Calculated properties

With DFT-r2SCAN, we obtain for NiTi2S4 (space group C2/m) a shear modulus G of 57 GPa and a Young's modulus of 138 GPa.

Calculations on PtGaAl (space group R-3m) with DFT-r2SCAN yield a formation energy of -0.81 eV atom⁻¹.

Calculations on La3Pd3Sb4 (space group I-43d) with DFT-HSE06 yield a calculated band-gap energy of 0.00 eV.

With r²SCAN+U ΔSCF, scaled to measurement, we obtain for Gd2LuTiO5N (space group Cmc21) an estimated position of the lowest-energy 4f–5d absorption of trivalent cerium of 2.35 eV.

Calculations on LuTa4Re3Os2 (space group P4/mmm) with DFT-r2SCAN yield a shear modulus G of 144 GPa and a Young's modulus of 364 GPa.

Calculations on CaTaN2 (space group P63/mmc) with DFT-r2SCAN yield a mass density of 8.64 g cm⁻³, an energy above the convex hull of competing phases of 74 meV per atom, a cohesive energy per atom of 6.28 eV atom⁻¹ and an electronic DOS g(EF) of 0.28 per eV per atom.

With the study of doping limits (r²SCAN, against HSE06's band edges), we obtain for Hf2N2Te (space group Immm) a p-type pinning energy relative to the VBM of -0.62 eV.

Calculations on the neutral S vacancy in Sr7Ge2S6 (space group Fmm2) with DFT-r2SCAN yield a change in total cell magnetization due to one vacancy of 0.00 Bohr magnetons.

Calculations on CuAu-ordered InGaP2 (space group P-4m2) with r²SCANh yield a calculated direct gap Eg^dir of 1.89 eV, a calculated band gap with SOC of 1.85 eV, a mass density of 4.50 g cm⁻³ and an energy above the convex hull of competing phases of 29 meV per atom. As measured, Ga0.5In0.5P (alloy, F-43m) has a band gap of 1.9 eV (298 K, direct, disordered, lattice-matched to GaAs, spectroscopic ellipsometry). As measured, InGaP2 (alloy, F-43m) has a band gap of 1.9 eV (295 K).

Calculations on La2Hf2O7 (space group P2_1) with DFT-r2SCAN yield a mass density of 7.91 g cm⁻³, an energy above the convex hull of competing phases of 40 meV per atom and a cohesive energy per atom of 7.49 eV atom⁻¹. Experimentally, La2Hf2O7 (pyrochlore, Fd-3m) has a density of 7.84 g/cm³.

With DFT-r2SCAN, we obtain for scheelite-type SrZnF4 a formation energy of -3.40 eV atom⁻¹.

With DFT-r2SCAN, we obtain for Ba10La2Cu3O6N6 (space group Immm) a formation energy of -1.63 eV atom⁻¹.